| compound | space group | case | theory | remark | result | observed |
|---|---|---|---|---|---|---|
| CaRh2O6 | P-31m | - | GGA-PBEsol | - | D(E) averaged from about 0.2 eV below to about 0.2 eV above EF 0.820 states/eV per atom; spin polarization near the Fermi level 38.73 %; largest local magnetic moment (spin contribution) 0.413 μ_B | - |
| Ni4Ge | P-1 | - | PET-OMat-S (machine-learned potential) | without LO-TO splitting | ω_max(Γ) 289 cm^-1 | - |
| In₃Y₄BN₈ | P3m1 | under an applied pressure of 10 GPa | r²SCAN | - | hole conductivity effective mass (directional harmonic mean) 4.471 m_0 | - |
| LuCu₂Si | Cmcm | under biaxial strain of -1% in the (100) plane | r²SCAN | - | maximum first-shell bond length around lutetium 3.099 angstrom; strain perpendicular to the (100) plane 0.956 % | - |
| Li2GeO3 | Cmc21 | - | r²SCAN | - | V/N 10.5 A^3/atom | volume = 10.66 Å³/atom (diffraction) |
| CaAuGe₂ | Cmcm | keeping the SrAuGe₂ lattice | r²SCAN | - | D(E) averaged from about 0.2 eV below to about 0.2 eV above EF 0.351 states/eV per atom | - |
| ordered Zr₀.₅Ti₀.₅Se₂ | P2/m | - | SCAN | doubtful: the gap is so narrow that the bands may be crossed or inverted | computed band gap 0.06 eV | - |
| GeSnSSe₃ | Cm | - | r²SCAN+rVV10 | - | computed direct band gap 0.707 eV | - |